Calculated properties

SnC$_2$O$_6$ (space group C2) by HSE06+D3(BJ)-ATM -> theoretical band-gap energy 4.64 eV
Mo$_2$S$_3$Se, 2D sheet, uniaxial ε = +0.75% along the shortest lattice translation by DFT (PBEsol) -> theoretical band-gap energy 1.69 eV
Ru$_2$ThGe$_2$ (space group I4/mmm), uniaxially strained by +0.8% along [110] by DFT (PBEsol) -> theoretical band-gap energy 0.00 eV
Nb$_3$C$_2$ (space group P6$_3$/mmc) by WC -> theoretical band-gap energy 0.00 eV
ZnCa$_2$Cl$_6$, 2D sheet by HSE06@PBE -> theoretical band-gap energy 5.71 eV
3C-carborundum, +1.5% (001) biaxial strain by DFT-LDA -> theoretical band-gap energy 1.07 eV; vs experiment: unstrained SiC (cubic 3C zincblende, F-43m): band gap = 2.4 eV
β-gallium monoselenide (space group P6$_3$/mmc) by r²SCAN+D4 -> theoretical band-gap energy 1.30 eV; vs experiment: band gap = 2.0 eV
AuCu2Br3 (space group P3m1) by DFT (PBE) (remark: doubtful: so small a gap may close between the k-points) -> theoretical band-gap energy 0.02 eV
Ga$_3$InN$_4$ (space group P3m1), uniaxially strained by -2% along [0001] by HSE06@PBE -> theoretical band-gap energy 2.00 eV; vs experiment: In0.25Ga0.75N (alloy, wurtzite, P63mc): band gap = 2.71 eV (film, spectroscopic ellipsometry)
smithsonite (zinc(II) carbonate) (space group R$\bar{3}$c), -3% (10$\bar{1}$0) biaxial strain, out-of-plane dimension fixed by HSE06@PBE -> theoretical band-gap energy 5.83 eV
ZnPb$_2$Se$_3$ (space group P3m1) by GLLB-SC -> theoretical band-gap energy 1.44 eV
WHfS$_4$ (space group P$\bar{4}$m2) by HSE06 hybrid DFT -> theoretical band-gap energy 0.00 eV